Calculated properties

Within HSE06, BaSrGeS4 (P21/m) (-2.4% uniaxial strain along [100]) is found to have an atomic volume of 26.6 A^3/atom.
Within PBEsol, rhombohedral In4BN4As (R3m) (under 1 GPa) is found to have an atomic volume of 15.2 A^3/atom.
Within MACE-MPA-0 (machine-learned potential), CuGaTi2Se6 (R3) is found to have an atomic volume of 21.1 A^3/atom.
monoclinic PdSnTeSe3 (P2_1) (uniaxially strained by +1% along [010]) was studied in PBEsol, where its atomic volume equals 25.0 A^3/atom.
Within HSE06, Zr4BN3 (Pm-3m) is found to have an atomic volume of 12.4 A^3/atom.
Within MACE-MPA-0 (machine-learned potential), RuNi6Ag3 (P3m1) is found to have an atomic volume of 13.4 A^3/atom.
hexagonal Nb2Cu (P6_3/mmc) (under 20 GPa) was studied in r²SCAN, where its atomic volume equals 14.5 A^3/atom.
Within rev-vdW-DF2, triclinic tantala (Ta2O5) (P-1) (remark: doubtful: a label or description may not fit the structure that was computed) is found to have an atomic volume of 13.6 A^3/atom. In the lab, Ta2O5 (Pmmm) shows a volume of 12.73 Å³/atom (diffraction).
Within HSE06, tetragonal Ba2MoWO8 (I-4) is found to have an atomic volume of 16.9 A^3/atom.
Zn6SSe2Te3 (Pmm2) was studied in PET-OMAD-S (machine-learned potential), where its atomic volume equals 24.5 A^3/atom.
MgGeZnSe3 (P3m1) was studied in PBEsol, where its atomic volume equals 20.1 A^3/atom.
Within PBEsol, tetragonal Co5Cu4 (I4/mmm) is found to have an atomic volume of 10.8 A^3/atom.
Within rVV10, trigonal Ta2Re2S3Te5 (P3m1) is found to have an atomic volume of 24.1 A^3/atom.
Within PET-OMat-S (machine-learned potential), triclinic ZnIn3AsTe4 (P1) (ordering with P1 symmetry, 39% of pairs unlike) is found to have an atomic volume of 34.0 A^3/atom.
Within MACE-MPA-0 (machine-learned potential), hexagonal yttrium monotelluride (YTe) (P-6m2) is found to have an atomic volume of 29.3 A^3/atom. In the lab, YTe (Fm-3m) shows a volume of 28.30 Å³/atom (diffraction).
Within PBEsol, Sc2Sn (P4/nmm) is found to have an atomic volume of 23.0 A^3/atom.